Simulation summary

We ran PBE+D3(BJ) on a neutral vacancy on the tantalum sublattice in tantalum tungsten selenide TaWSe<sub>4</sub> (P-6m2) (simulation box of 24 atoms) and found that its mean radial displacement of the defect's first coordination shell (positive outward) is 0.006 angstrom and its largest host-atom relaxation distance is 0.086 angstrom.

We ran DFT-LDA on a (010)-oriented surface of IrPtGeSi (P2<sub>1</sub>/m) (film thickness 7.2 Å) and found that its D(E) averaged from about 0.2 eV below to about 0.2 eV above E<sub>F</sub> is 0.466 states/eV per atom.

When a neutral vacancy on the carbon sublattice (site 5 of 5) in GeC (R3m) (Ge-rich limit, 30-atom supercell) is calculated with DFT (PBEsol), the formation enthalpy is 3.22 eV.

When a neutral vacancy on the cadmium sublattice (next to 1 Ag, 1 Au and 6 Li) in Li-Au-Ag-Cd compound Li<sub>2</sub>AuAgCd<sub>4</sub> (R3m) (pure-element reservoirs, 32-atom supercell) is calculated with TPSS (remark: doubtful: it includes the strain energy of another functional's geometry), the formation enthalpy is 0.92 eV.

When a rhenium dopant on a molybdenum site in TaMoS<sub>3</sub>Se (P3m1) (1/4 substitution) is calculated with PBE+D3(BJ), the lattice parameter a is 3.256 angstrom, the lattice constant c is 12.07 angstrom, the mean distance between the dopant and its 6 nearest neighbours is 2.404 angstrom and the change in average atomic volume is -1.093 %.

When the (101) surface of ZnIn2 (I4/mcm) (10.5 Å film) is calculated with DFT (PBEsol), the ⟨d<sub>NN</sub>⟩ is 2.799 angstrom, the film thickness (nucleus to nucleus) is 9.138 angstrom and the smallest interatomic separation is 2.627 angstrom.

We ran DFT (PBEsol) on the Ti-Cu-Al compound TiCuAl<sub>2</sub> (P4/mmm) and found that its lowest q = 0 optical phonon frequency ν<sub>opt</sub> (minus sign if imaginary) is 156.3 cm^-1.

When a sheet of magnesium lead iodide MgPb<sub>3</sub>I<sub>8</sub> (P2/m) (N = 2 layers) is calculated with revPBE+D3(BJ), the directionally averaged hole effective mass (harmonic mean) is 1.733 mₑ.

We ran HSE06@PBE on In4Se3S (C2/m) and found that its computed energy gap is 1.18 eV.

When a sheet of Bi<sub>2</sub>Sb<sub>4</sub>Se<sub>3</sub>Te<sub>6</sub> (C2/m) (1L) is calculated with PET-OMat-S+D3(BJ) (machine-learned potential), the formation energy per atom is -0.16 eV/atom.

When the (11-20) surface of Ga2AsBi (R3m) (8.5 Å film) is calculated with vdW-DF-cx (remark: doubtful: it includes the strain energy of another functional's geometry), the surface energy per unit area is 0.48 J/m².

When a sheet of LuLaTe6 (under +2.4% of biaxial strain in its plane) is calculated with rSCAN (remark: doubtful), the D(E) averaged from about 0.4 eV below to about 0.4 eV above E<sub>F</sub> is 0.274 states/eV per atom.

We ran DFT (PBE) on a neutral vacancy on the tin sublattice in SnGe<sub>4</sub>Si (C2) (pure-element reservoirs, 24-atom supercell) (remark: doubtful: it includes the strain energy of another functional's geometry) and found that its formation enthalpy is 1.68 eV.

Experiment gives InAs0.50Sb0.50 (alloy, zinc blende, F-43m) a band gap of 0.11 eV (film, 5 K, magneto-infrared transmission). When the (11-20) surface of In2AsSb (P3m1) (4.5 Å film) is calculated with HSEsol, the computed lowest direct bandgap is 2.150 eV.

We ran PET-MAD-S 1.6 (machine-learned potential) on the Ag-Zn compound Ag<sub>3</sub>Zn (Pm-3m) and found that its formation energy per atom is -0.01 eV/atom.

When the (100) surface of Si2CGe (Pmn21) (10.1 Å film) is calculated with DFT (PBEsol), the electron affinity is 4.63 eV.

We ran DFT (PBEsol) on the (100) surface of TaP2 (C2/m) (11.6 Å film) and found that its surface energy per unit area is 2.65 J/m².

When a neutral Al vacancy (site 4 of 4) in GaAl2N3 (Cm) (36-atom cell) is calculated with DFT (PBEsol) (remark: doubtful: two programs disagree under PBEsol), the net spin magnetic moment per cell is 3 μ_B.

When a (100) film of titanium oxide TiO<sub>2</sub> (thickness of about 12 Å, with substitution of the outermost O by S) is calculated with PW91, the IP is 6.93 eV.

When a (110)-oriented surface of MoGeSi (I4mm) (film thickness 4.6 Å) is calculated with DFT (PBEsol), the surface energy per unit area is 2.10 J/m².

As measured, bulk SiO2 (α-quartz, P3121) has a band gap of 8.9 eV. When a (0001)-oriented surface of alpha-quartz SiO<sub>2</sub> (P3<sub>2</sub>21) (film thickness 9.1 Å) is calculated with HSE06@PBE, the computed energy gap is 5.64 eV.

We ran DFT (PBE) on the tungsten molybdenum silicide W<sub>2</sub>MoSi<sub>6</sub> (C2/m) and found that its average volume per atom is 13.6 Å³ per atom.

In the lab, Pt (Fm-3m) shows a work function of 5.7 eV (approximate mid-value of reported values). We ran DFT (PBEsol) on a (001)-oriented surface of Pt (film thickness 21.8 Å) and found that its work function φ is 5.75 eV.

When a neutral vacancy on the iron sublattice in spinel FeCr<sub>2</sub>O<sub>4</sub> (simulation box of 28 atoms) is calculated with r2SCAN+rVV10, the D(E) averaged from about 0.4 eV below to about 0.4 eV above E<sub>F</sub> is 0.178 states/eV per atom, the spin polarization around the Fermi energy is 100 %, the net spin magnetic moment per cell is 10 μ_B and the highest spin magnetic moment among all atomic sites is 3.553 μ_B.

In the lab, Mg (P63/mmc) shows a mean surface energy of 0.79 J/m². When a (311)-oriented surface of face-centered cubic Mg (film thickness 8.1 Å) is calculated with DFT (PBEsol), the surface energy per unit area is 0.78 J/m².

We ran r2SCAN+D3(BJ) on PtSeTe (P-3m1) (remark: doubtful) and found that its D(E) averaged from about 0.4 eV below to about 0.4 eV above E<sub>F</sub> is 0.317 states/eV per atom.

We ran DFT (PBE) on TaV2B6 (R-3m) and found that its computed energy gap is 0.00 eV.

We ran DFT (PBE) on a (11-20)-oriented surface of Fe<sub>2</sub>SeTe (P-6m2) (film thickness 4.0 Å) and found that its D(E) averaged from about 0.2 eV below to about 0.2 eV above E<sub>F</sub> is 1.627 states/eV per atom, its spin polarization around the Fermi energy is -10.02 % and its highest spin magnetic moment among all atomic sites is 2.780 μ_B.

When SnSi5N8 (Pm) is calculated with r2SCAN meta-GGA, the lattice parameter a is 7.716 angstrom, the lattice parameter b is 2.985 angstrom and the lattice constant c is 7.855 angstrom.

We ran DFT (PBEsol) on the copper scandium gallium oxide Cu<sub>2</sub>ScGaO<sub>4</sub> (P-3m1) and found that its total (electronic + ionic) dielectric constant is 12.0.

We ran DFT (PBEsol) on a neutral vacancy on the sodium sublattice (next to 6 Li, 3 Se and 1 Te) in Na<sub>2</sub>Li<sub>2</sub>TeSe (R3m) (pure-element reservoirs, 24-atom supercell) and found that its formation enthalpy is 2.47 eV.

We ran DFT (PBEsol) on the Fe-Co-Ni compound Fe<sub>5</sub>CoNi<sub>4</sub> (P2/m) and found that its D(E) averaged from about 0.2 eV below to about 0.2 eV above E<sub>F</sub> is 0.798 states/eV per atom, its spin polarization around the Fermi energy is -30.76 % and its highest spin magnetic moment among all atomic sites is 2.512 μ_B.